Calculated properties

[PBE] In2GaSb3 (P3m1): softest optical mode frequency at q = 0 (negative if unstable) = 31.00 cm⁻¹
[HSE06] LuYO2F2 (R3m), on the lattice of SmYO2F2: calculated direct gap E_g,dir = 6.731 eV
[BLYP] Ti4CN3 (Pm-3m): cell volume per atom = 10.1 Å³ per atom
[MACE-MPA-0 (machine-learned potential)] Hf2Li (I4/mmm) (remark: doubtful: it relaxed to a cell whose proportions differ from the given one's by over 8%; without LO-TO splitting): highest Γ-point phonon frequency = 274 cm⁻¹
[GFN1-xTB (tight binding)] Ga3Al3P5Sb (P3m1): shear modulus (VRH average) = 30.73 GPa, modulus of elasticity (Hill average) = 80.35 GPa, elastic stiffness constant C11 = 111.4 GPa, elastic stiffness constant C12 = 56.78 GPa, elastic stiffness constant C13 = 36.15 GPa, elastic stiffness constant C33 = 144.8 GPa
[r2SCAN] CuCd (Pm-3m), on the lattice of CuZn: calculated E_g = 0.00 eV
[LDA] HfMoN2 (P-6m2) (remark: doubtful): Fermi-surface average of v_F = 2.764 10⁵ m/s
[PBE+D3(BJ)] WS2 (P63/mmc), +3.6% biaxial strain in the (0001) plane: softest optical mode frequency at q = 0 (negative if unstable) = 26.95 cm⁻¹
[PBE] Hf3Al5 (Pmmm): calculated E_g = 0.00 eV
[PBE] BaSrHf2O6 (P4/mmm): cell volume per atom = 14.5 Å³ per atom
[SCAN] ordered Hf0.5Zr0.5O2 (Pc), -0.8% biaxial strain in the (001) plane: calculated direct gap E_g,dir = 4.696 eV
[PBEsol] vacancy-ordered double perovskite cesium hexachlorostannate (Fm-3m), +2.4% uniaxial strain along [001], other dimensions held: mean distance to the closest neighbouring atom = 2.721 Å, minimum distance from Cl to its nearest neighbors = 2.449 Å, maximum first-shell Cl–neighbour separation r_max = 2.458 Å
[r2SCAN] cubic niobium nitride, on the lattice of ZrN: DOS near E_F (about ±0.2 eV) = 0.535 states/eV per atom, Fermi-surface average of v_F = 7.607 10⁵ m/s, shear modulus (VRH average) = 85.93 GPa, modulus of elasticity (Hill average) = 226.5 GPa, elastic stiffness constant C11 = 397.5 GPa, elastic stiffness constant C12 = 111.9 GPa; vs experiment: unstrained NbN (Fm-3m): shear modulus 165 GPa (Voigt average of elastic constants measured by neutron scattering), Young's modulus 400 GPa (sound velocity), C11 608 GPa (295 K, neutron scattering), C12 134 GPa (295 K, neutron scattering)
[CHGNet 0.3.0 (machine-learned potential)] Ru3Ir (Imm2): cell volume per atom = 14.1 Å³ per atom
[r2SCAN] SnCdSe2 (P4/mmm): softest optical mode frequency at q = 0 (negative if unstable) = 39.10 cm⁻¹
[LDA] CdTeMoO6, nanosheet: calculated direct gap E_g,dir = 3.322 eV